Calculated properties

trigonal MnFe$_{2}$Ni$_{9}$ (space group P$\bar{3}$m1) by SevenNet-0 (machine-learned potential) => lowest zone-centre optic mode frequency (negative when imaginary) 107.8 1/cm
hexagonal Zn$_{2}$OSe (space group P$\bar{6}$m2), external pressure of 6 GPa by GGA-PBE => computed band gap E$_{g}$ 0.0 eV
SbSBr (space group Pnma), +1.5% biaxial strain in the (001) plane by HSE06@PBE => computed direct gap E$_{g}$,dir 2.533 eV; vs experiment: unstrained SbSBr (Pnma): band gap = 2.22 eV
InGaSe3 (space group P63/mmc) by PET-OMat-S (machine-learned potential) => volume 26 A^3/atom
LuScAl2O6 (space group Imm2) by GGA-PBEsol => enthalpy of formation -3.3 eV/atom
trigonal SnMoS$_{4}$ (space group P$\bar{3}$m1) by LDA => computed band gap E$_{g}$ 0.0 eV
hexagonal SnSiC$_{2}$ (space group P6$_{3}$mc), ε$_{biax}$ = -0.8% in the (0001) plane by GGA-PBE => out-of-plane strain normal to (0001) 0.222 %
tungsten disulphide, 2D form by rev-vdW-DF2 => electron affinity 4.0 eV
4H-SiC (space group P63mc), at 9 GPa by GGA-PBE => volume 10 A^3/atom; vs experiment: SiC (R3m) at ambient pressure: volume = 10.33 Å³/atom (diffraction)
L10 AgAu, ε = +2% along [100], all other strain components zero by r²SCAN => density of states within about 0.2 eV of the Fermi energy 0.273 states/eV per atom, mean magnitude of the group velocity on the Fermi surface 12.90 10⁵ m/s, strain energy per atom 3.108 meV/atom, applied uniaxial stress (σ > 0 for tension) 2.805 GPa
trigonal CsRbSnF$_{6}$ (space group P3m1) by GGA-PBEsol => computed band gap E$_{g}$ 5.4 eV
monoclinic IrPtNi$_{2}$Si$_{4}$ (space group Pm), ε$_{biax}$ = -2.4% in the (100) plane by GGA-PBEsol => computed band gap E$_{g}$ 0.0 eV
SrY2Ta2O9 (space group I4/mmm), at 4 GPa by r²SCAN => harmonic average of the effective mass of holes over crystal directions 1.593 m₀
cubic PbGe (space group F$\bar{4}$3m), using the SnGe cell parameters by LDA => density of states within about 0.2 eV of the Fermi energy 0.085 states/eV per atom
hexagonal indium monotelluride (space group P6$_{3}$/mmc), +0.75% uniaxial deformation along [11$\bar{2}$0] by PBE+D3(BJ) => volume 36 A^3/atom; vs experiment: unstrained InTe (Fm-3m): volume = 29.22 Å³/atom (diffraction)
trigonal selenium (space group P3$_{2}$21), ε$_{biax}$ = +0.8% in the (0001) plane by PET-MAD-S 1.6+D3(BJ) (machine-learned potential) (remark: doubtful: it relaxed to a cell whose proportions differ from the given one's by over 8%) => strain energy per atom 0.233 meV/atom, mean biaxial stress (tension positive) 0.143 GPa
rhombohedral double perovskite Ba$_{2}$LaIrO$_{6}$, ε$_{biax}$ = +2.4% in the (0001) plane by GGA-PBE => magnetization M 0.2 μB/atom
trigonal TaSiC$_{2}$ (space group P3m1) by MACE-MPA-0 (machine-learned potential) => lowest zone-centre optic mode frequency (negative when imaginary) 27.46 1/cm
trigonal Nb$_{2}$Mo$_{2}$S$_{5}$Se$_{3}$ (space group P3m1), ε$_{biax}$ = +2.4% in the (0001) plane by PBE+D3(BJ) => strain energy per atom 14.77 meV/atom, mean biaxial stress (tension positive) 5.239 GPa
V2WCN2 (space group Pm) by WC => computed band gap E$_{g}$ 0.0 eV
cubic BaCaHf$_{2}$O$_{6}$ (space group Fm$\bar{3}$m) by rSCAN => computed band gap E$_{g}$ 4.2 eV
monoclinic Mg$_{2}$Zn$_{2}$SeTe$_{3}$ (space group Pm), (001) in-plane biaxial strain of +3%, no out-of-plane cell relaxation by GGA-PBEsol => CBM effective mass 0.10 m₀
trigonal CaMg$_{2}$PBi (space group P3m1), ε$_{biax}$ = +2.4% in the (11$\bar{2}$0) plane by GGA-PBEsol => lattice parameter a 4.533 Å, c 7.429 Å, ρ 4.214 g/cm³, ⟨d$_{NN}$⟩ 2.768 Å, minimum first-shell coordination distance d$_{min}$ of Mg 2.633 Å, longest Mg bond length in the first coordination shell 2.836 Å
hexagonal W$_{5}$MoN$_{6}$ (space group P$\bar{6}$m2) by GGA-PBE => density of states within about 0.4 eV of the Fermi energy 0.536 states/eV per atom